Simulation summary

1. Ag3NbS2Te2 in Cmm2: GGA-PBEsol bulk modulus 28 GPa
2. ordered In0.5Al0.5N in Pmc2_1: GGA-PBEsol computed smallest direct gap 1.352 eV; vs experimental value: In0.5Al0.5N (alloy, wurtzite, P63mc): optical gap 2.56 eV (film, sputtered on sapphire, degenerate n-type 10^20-10^21 cm-3, Burstein-Moss shifted)
3. PtPd5 in Cmmm: SevenNet-l3i5 (machine-learned potential) shear modulus (Hill average) 56.98 GPa, Young's modulus (Hill average) 154.9 GPa, Poisson's ratio (Hill average) 0.359, longitudinal speed of sound in a polycrystal 4.466 km/s, transverse speed of sound in a polycrystal 2.091 km/s, elastic Debye temperature 281.4 K
4. CrGaNbVO8 in Cm: HLE17 mean electron effective mass 3.48 m_e
5. Ga5Al3TeSe7 in P3m1: rVV10 shear modulus (Hill average) 17.05 GPa, Young's modulus (Hill average) 43.14 GPa, elastic constant C11 84.24 GPa, elastic constant C12 23.49 GPa, elastic constant C13 11.89 GPa
6. Ba2Fe2OS2F2 in I4/mmm: PET-OMat-S (machine-learned potential) volume 19.0 Å³/atom; vs experimental value: volume 18.03 Å³/atom (diffraction)
7. Ta3WSi2 in Fmm2: HSE06 computed band gap 0.00 eV
8. B3N2P in I-4m2: AM05 volume 7.6 Å³/atom
9. GaAl3BP5 in R3m, -2% (0001) biaxial strain: GGA-PBEsol (remark: without LO-TO splitting) highest zone-center phonon frequency 718 cm-1
10. PbGaAlS4 in P4/nbm: r²SCAN hole mass (harmonic mean over directions) 0.458 m_e
11. Ba2CuS3 in Immm: optB88-vdW volume 27.0 Å³/atom
12. HfTiSi in P4/nmm: TM computed band gap 0.00 eV
13. AlPS2Se2 in C2: TM mean electron effective mass 0.62 m_e
14. Ti4NbCo5 in P4/mmm: GGA-PBEsol computed band gap 0.00 eV
15. Cd3SSe2 in P31m: vdW-DF-cx volume 27.6 Å³/atom
16. Mg2GaSi in Amm2, ε_[100] = -2.25%, uniaxial: r²SCAN lattice constant a 3.827 Å, lattice constant b 4.116 Å, lattice constant c 9.598 Å, density 3.216 g/cm³, mean distance to the nearest neighbour 2.573 Å, shortest distance from Ga to its first shell of neighbours 2.437 Å
17. ordered Ta0.5Nb0.5C in R3m: optB86b-vdW formation energy -0.62 eV/atom
18. CoBiTe in Pmn2_1: LDA formation energy -0.06 eV/atom
19. Ta2MoWS8 in P1: HSE06+D3(BJ) formation energy -1.16 eV/atom
20. KAgO2 in C2/c, +1% (001) biaxial strain: r²SCAN lowest optical phonon at the zone centre (negative if imaginary) 96.50 cm⁻¹, mean electronic relative permittivity 3.724, long-wavelength refractive index (mean over directions) 1.930
21. ScNi2Si2 in Fmmm: PET-OMAD-S (machine-learned potential) bulk modulus 147 GPa
22. AuIrO2 in P63/mmc: HSE06 formation energy -0.37 eV/atom
23. ordered Hf0.5Ti0.5Te2 in P2/m: optB88-vdW formation energy -0.82 eV/atom
24. AgInSiSe4 in I-4: PET-MAD-S 1.6 (machine-learned potential) (remark: without LO-TO splitting) highest zone-center phonon frequency 405 cm-1
25. TiNb2C2 in Immm: SevenNet-0 (machine-learned potential) lowest optical phonon at the zone centre (negative if imaginary) 167.0 cm⁻¹
26. BaIn2Ga2 in I4/mmm, +3.6% biaxial strain in the (110) plane: r²SCAN (remark: doubtful) lowest optical phonon at the zone centre (negative if imaginary) 43.05 cm⁻¹
27. Ga3AlAs2Sb2 in Pmm2: HSE06 volume 25.9 Å³/atom
28. CaMgLuWO6 in Cm: GGA-PBEsol volume 12.1 Å³/atom
29. MgPt2In in Pmm2: BEEF-vdW density of states within about 0.2 eV of the Fermi level 0.305 states/eV per atom, mean Fermi velocity 9.370 10⁵ m/s
30. IrCd2 in Fm-3m: GGA-PBEsol elastic Debye temperature 182.2 K
31. RuAgGaAl in F-43m: HSE06 lowest optical phonon at the zone centre (negative if imaginary) 113.9 cm⁻¹
32. La6As3PSe2 in C2: HSEsol+SOC density of states within about 0.4 eV of the Fermi level 0.271 states/eV per atom, energy of mixing from La3As2Se and La3P2Se in the Immm structure 1.007 meV/atom